At the DFT-HSE06 level, NaAuTe [No. 51] shows a computed minimum direct band gap of 1.96 eV.
At the DFT-HSE06 level, PbTeI6 [R3] shows a computed minimum direct band gap of 2.20 eV.
According to r2SCAN+rVV10, K2Au2S3 [No. 63] has a computed minimum direct band gap of 1.12 eV.
According to r2SCAN+rVV10, wurtsalt ZnZrN2 has a computed minimum direct band gap of 3.09 eV.
According to DFT-HSE06, RbNaP2O6 [P1] has a computed minimum direct band gap of 6.89 eV.
At the DFT-HSE06 level, alpha-tin(II) selenide [No. 62] shows a computed minimum direct band gap of 1.02 eV. As measured, it has a smallest direct gap of 1.07 eV (orthorhombic (GeS-type, Pnma), single crystal, 20 K, photoreflectance).
At the DFT-HSE06 level, cubic strontium titanium oxide [No. 221] shows a computed minimum direct band gap of 3.71 eV. Experimentally, it has a smallest direct gap of 3.75 eV (cubic perovskite, Γ-Γ).
According to DFT-r2SCAN, plumbous oxide (PbO) [No. 198] has a computed minimum direct band gap of 2.70 eV. Experimentally, PbO (P4/nmm) has a smallest direct gap of 2.84 eV (300 K, optical absorption).
At the DFT-HSE06 level, CsB3O5 [P212121] shows a computed minimum direct band gap of 7.25 eV. In the lab, CsB3O5 (P212121) shows an optical gap of 7.42 eV (absorption edge).
At the DFT-HSE06 level, NaTaMoO6 [No. 146] shows a computed minimum direct band gap of 3.39 eV and a computed E_gap with SO coupling of 3.33 eV.
At the DFT-HSE06 level, Zn2I3Cl [P2221] shows a computed minimum direct band gap of 4.23 eV.
At the DFT-r2SCAN level, CuTaO3 [No. 167] shows a computed minimum direct band gap of 0.94 eV. Experimentally, it has a band gap of 2.23 eV (powder, diffuse reflectance).
At the DFT-HSE06 level, Zr3GeO7 [No. 160] shows a computed minimum direct band gap of 4.14 eV.
According to HSE06+D3, SrCaSe2S2 [F222] has a computed minimum direct band gap of 2.82 eV, a theoretical density of 4.19 g/cm³ and a formation energy ΔEcp relative to the most competing phases of 75 meV per atom.
According to DFT-HSE06, ReGaSi [No. 129] has a computed minimum direct band gap of 1.28 eV.
At the DFT-HSE06 level, Hf2NbHS6 [No. 160] shows a computed minimum direct band gap of 2.15 eV.